monoclinic ordered MoSe1.75Te0.25 [Cm, monoclinic], -1% uniaxial deformation along [001] / rev-vdW-DF2 / volume per atom 21 Å³/atom
SrAl2TiO6 [Imm2], at 3 GPa / PBE / volume per atom 10 Å³/atom
hexagonal ordered W0.5Mo0.5Te2 [P-6m2, hexagonal] / rev-vdW-DF2 / volume per atom 25 Å³/atom
tetragonal CuBa2TeSe6 [I4/m, tetragonal], P = 1.5 GPa / PBEsol / volume per atom 27 Å³/atom
orthorhombic PbSi3C2Ge2 [Cmm2, orthorhombic] / GFN1-xTB (tight binding) / volume per atom 17 Å³/atom
orthorhombic Au3K2 [Immm, orthorhombic] / PET-MAD-S 1.6 (machine-learned potential) / volume per atom 27 Å³/atom [measured: volume = 27.04 Å³/atom (diffraction)]
hexagonal HgS [P6_3mc, hexagonal], (10-10) in-plane biaxial strain of -1% / Stillinger-Weber (force field) / volume per atom 25 Å³/atom [measured: unstrained HgS (F-43m): volume = 25.05 Å³/atom (diffraction)]
alpha-Ti / PBE / volume per atom 17 Å³/atom [measured: volume = 17.64 Å³/atom (diffraction)]
tetragonal HfTiSr2O6 [P4/mmm, tetragonal] / PBEsol / volume per atom 13 Å³/atom
monoclinic ordered Ge0.25Si0.75 [C2/m, monoclinic], P = 2 GPa / PBEsol / volume per atom 20 Å³/atom
monoclinic Pd3CoGe2Si2 [Pm, monoclinic], P = 3 GPa / r2SCAN / volume per atom 14 Å³/atom
cubic Sb [Pm-3m, cubic] / r2SCAN / volume per atom 29 Å³/atom [measured: volume = 31.55 Å³/atom (diffraction)]
WMo2 [P-3m1], +0.5% biaxial strain in the (0001) plane / PBEsol / volume per atom 16 Å³/atom
tetragonal ordered Hf0.5Ti0.5N [P4/mmm, tetragonal] / r²SCAN+rVV10 / volume per atom 11 Å³/atom
orthorhombic CuInSe [Cmme, orthorhombic] / LDA / volume per atom 28 Å³/atom [measured: CuInSe (F-43m): volume = 16.16 Å³/atom (diffraction)]
orthorhombic NiPtGe2 [Pmn2_1, orthorhombic], +1% uniaxial deformation along [001] / PBE / volume per atom 15 Å³/atom